BaCu4P2 (R-3m, rhombohedral), biaxial ε∥ = -1%, (0001) plane / DFT-r2SCAN / volume 16.4 Å³ per atom
Mn2CoGe (F-43m), at 16 GPa / DFT-HSE06 (remark: doubtful: the run may have ended in a false, metastable or unconverged electronic or spin state) / volume 12.3 Å³ per atom
Mg4ZnCdO6 (C2, monoclinic) / DFT-HSE06 / volume 10.1 Å³ per atom
TiZrCN (R3m) / DFT (LDA) / volume 10.8 Å³ per atom
SiGe7 (P-4m2), +3% uniaxial strain along [001] / DFT-PBEsol / volume 22.9 Å³ per atom
TaTiSi4 (P2/c, monoclinic), biaxial ε∥ = -1.5%, (100) plane / PET-OMat-S (machine-learned potential) / volume 14.1 Å³ per atom
CaSb2RuO6 (R3) / DFT-HSE06 (remark: doubtful) / volume 15.5 Å³ per atom
La2Y3LuO9 (P3m1, trigonal), -3.6% strain applied along the [0001] axis / SevenNet-0 (machine-learned potential) / volume 14.3 Å³ per atom
Ag2Tl (Cmcm, orthorhombic) / r2SCAN+SOC / volume 20.3 Å³ per atom
SbInO3 (Cm, monoclinic) / MACE-MPA-0 (machine-learned potential) / volume 16.6 Å³ per atom
C4HClN2S2 (P21/c, monoclinic) / rVV10 / volume 16.0 Å³ per atom [measured: volume = 16.40 Å³/atom (100 K, diffraction)]
wurtzite CdS (P63mc) / Stillinger-Weber (force field) / volume 24.8 Å³ per atom [measured: volume = 25.12 Å³/atom (diffraction)]
C49 ZrSi2 / r2SCAN+rVV10 / volume 16.6 Å³ per atom [measured: volume = 16.79 Å³/atom (diffraction)]
Sr3Al2Cd4 (C2/m, monoclinic) / DFT (LDA) / volume 25.8 Å³ per atom
Cd3CaO4 (Cmmm), +0.5% biaxial strain in the (001) plane / PET-MAD-S 1.6 (machine-learned potential) / volume 13.2 Å³ per atom
MnAu3Ga (P21/m, monoclinic), ferromagnetic (010) planes stacked antiferromagnetically / DFT-HSE06 / volume 16.9 Å³ per atom